Y-Pd-Hg compound YPd5Hg2 [I4/mmm, No. 139] | r2SCAN | volume 17 Å³ per atom
Ta5MoTe4 (tantalum molybdenum telluride) [Cmmm, No. 65] | r2SCAN+rVV10 | volume 22 Å³ per atom
Ba8Pd8O23 [P-1] | r2SCAN | volume 15 Å³ per atom
KCuCO3 [C2/m, No. 12] | r2SCAN | volume 14 Å³ per atom
Na3LiAl4Te8 (sodium lithium aluminum telluride) [P-4, No. 81] | r2SCAN | volume 33 Å³ per atom
PbAl2O4 [Cm] | r2SCAN | volume 14 Å³ per atom [measured: PbAl2O4 (P1): volume 14.14 Å³/atom (diffraction)]
NaGdOs3Si3 (sodium gadolinium osmium silicide) [P4/nmm, No. 129] | r2SCAN | volume 18 Å³ per atom
BeGa7Al7PbAs16 [C2] | HSE06 | volume 23 Å³ per atom